First-principles data

At the BEEF-vdW level, K$_2$Bi$_2$O$_2$SSe [#99] shows an electron effective mass of 0.25 m_e. At the N12-SX level, YScIn2N4 [C2/m] shows a calculated band gap of 2.98 eV. At the PBEsol level, 3R-copper aluminum oxide (uniaxial strain ε = +1.6% along [11$\bar{2}$0]) shows an energy relative to the unstrained cell of 2.064 meV/atom and a uniaxial stress, positive in tension of 4.112 GPa. According to LDA, Zn$_5$S$_4$Te [#82] has a calculated band gap of 1.78 eV. According to LDA+U, Hf$_2$SnSiO$_8$ [#35] has a hole mass (harmonic mean over directions) of 1.893 m_e. At the HSE06 level, CoPt [#51] (remark: not the ground state) shows a volume of 14.2 Å³/atom. In experiments on CoPt (P4/mmm), the volume is 13.34 Å³/atom (diffraction). According to PBEsol, Sr$_2$Cu$_2$SiGe [#187] has a formation energy of -0.38 eV/atom. At the MACE-MPA-0 (machine-learned potential) level, MgHg$_4$Se$_2$Te$_3$ [#160] (at the lattice parameters of CdHg$_4$Se$_2$Te$_3$) (remark: without LO-TO splitting) shows a highest zone-center phonon of 242 cm-1.